Calculated properties

Experimentally, CuTe (Pmmn) has a formation enthalpy of -0.13 eV/atom (298 K). With PBEsol, we obtain for vulcanite (cupric telluride) a ΔHf of -0.05 eV per atom.
With r2SCAN, we obtain for RbMn4O8 (rubidium manganese oxide) (space group C2/m) a theoretical bandgap of 0.00 eV.
Calculations on TaW intermetallic (space group Pnma) with PBE yield a ΔHf of -0.07 eV per atom.
Calculations on CuCo2FeS4 (space group C2) with r2SCAN yield a ρ_calc of 4.25 g/cc, an E_compound − E_competing phases of 11 meV atom⁻¹ and an E_coh of 4.24 eV per atom.
With r2SCAN, we obtain for YBiTe3 (space group R-3m) a net magnetic moment μ of 0.00 Bohr magnetons per atom.
Calculations on Rb7K3Cl10 (rubidium potassium chloride) (space group Cm) with r2SCAN+rVV10 yield a ρ_calc of 2.36 g/cc, an E_compound − E_competing phases of 63 meV atom⁻¹ and an E_coh of 3.31 eV per atom.
With r2SCAN+rVV10, we obtain for chromic arsenite (CrAsO3) (space group Pnma) an average volume per atom of 10.4 Å3/atom.
Calculations on Ga3NaP2S2 (space group P-4m2) with r2SCAN yield a net magnetic moment μ of 0.00 Bohr magnetons per atom.
As measured, MnLi2O3 (C2/m) has an ordered moment of 2.296 μB (single crystal, for Mn, 10 K, single-crystal neutron diffraction). Calculations on layered MnLi2O3 with r2SCAN+U (remark: the magnetic order is undecided) yield a maximum local moment m_max of 2.61 μ_B, a saturation magnetization of 0.00 T and an energy by which FM order is favored over the best competing order of 0.0 meV per magnetic atom.
With r2SCAN, we obtain for Rb2SrOs2O7 (rubidium strontium osmium oxide) (space group I4/mmm) a net magnetic moment μ of 0.00 Bohr magnetons per atom.
Calculations on LaCuGe (lanthanum copper germanide) (space group P6_3/mmc) with r2SCAN yield an average volume per atom of 22.0 Å3/atom.
Calculations on Ba2TiReO6 (barium titanium rhenium oxide) (space group Fm-3m) with r2SCAN+U yield a ρ_calc of 7.73 g/cc.
With r2SCAN, we obtain for BiRuI (bismuth ruthenium iodide) (space group P2_1/m) an average volume per atom of 27.9 Å3/atom.
Calculations on CuPd2F6 (copper palladium fluoride) (space group P4_2/mnm) with r2SCAN yield a largest altermagnetic band splitting of 0.25 eV, an average AM spin splitting of 0.086 eV and an energy of the lowest non-altermagnetic order relative to the lowest altermagnetic order of 0.8 meV per magnetic atom.
With r2SCAN, we obtain for La2FeN3 (lanthanum iron nitride) (space group Immm) a modulus of rigidity (G) of 84 GPa and a modulus of elasticity of 214 GPa.
With r2SCAN, we obtain for CdI2-type titanium(II) chloride (bands: r2scan) a bandwidth W of the frontier d manifold of 1.41 eV, a dominant hopping parameter t for the frontier d bands of 0.259 eV, a number of dimensions spanned by the strong hopping paths of 2 and a spread in frontier d-orbital energies εd of 0.22 eV.
With r2SCAN, we obtain for Li3EuMoN4 (lithium europium molybdenum nitride) (space group P-43m) an energy by which FM order is favored over the best competing order of 18 meV per magnetic atom.
Calculations on SrGa2Se4 (space group Cccm) with PBE yield a ΔHf of -1.06 eV per atom.
Calculations on MnCl2·2H2O (space group C2/m) with r2SCAN+U+rVV10 yield a theoretical bandgap of 4.53 eV.
With r2SCAN, we obtain for RbCuZnS2 (rubidium copper zinc sulfide) (space group I4/m) an average volume per atom of 22.8 Å3/atom.
With r2SCAN, we obtain for ScNiH4 (scandium nickel hydride) (space group P4/mmm) an average volume per atom of 7.2 Å3/atom.
With HSE06+D3, we obtain for PdPtBr4 (space group R3m) a ΔHf of -0.33 eV per atom.
With r2SCAN+U+rVV10, we obtain for CrO(OH) (space group Pnma) a net magnetic moment μ of 0.75 Bohr magnetons per atom.
Calculations on thallium(III) oxide fluoride (TlOF) (space group Imm2) with r2SCAN yield a net magnetic moment μ of 0.00 Bohr magnetons per atom.
Calculations on SrMn3O4 (space group I-42m) with r2SCAN yield a ΔHf of -2.12 eV per atom.
Calculations on Ba2LaTaO6 (space group I4/m) with HSE06 yield a net magnetic moment μ of 0.00 Bohr magnetons per atom.
With HSE06, we obtain for PdBaPo (space group P6_3/mmc) a theoretical bandgap of 0.00 eV.
Calculations on NaGaSiS4 (space group I-4) with HSEsol yield a theoretical bandgap of 4.75 eV.
With r2SCAN+rVV10, we obtain for AgAu2I3 (silver gold iodide) (space group Cmc2_1) a bulk modulus B of 18 GPa.
With r2SCAN+rVV10, we obtain for CsAgCl2 (cesium silver chloride) (space group P3_121) a net magnetic moment μ of 0.00 Bohr magnetons per atom.
Calculations on Fr3Sb2Cl9 (space group P-6m2) with r2SCAN+rVV10 yield a net magnetic moment μ of 0.00 Bohr magnetons per atom.
Calculations on Cs2CuO2 (cesium copper oxide) (space group Immm) with the learned potential PET-OMATPES yield an energy above the crystal of the lowest-lying other structure found after optimizing both solely with an ML potential of 37 meV atom⁻¹.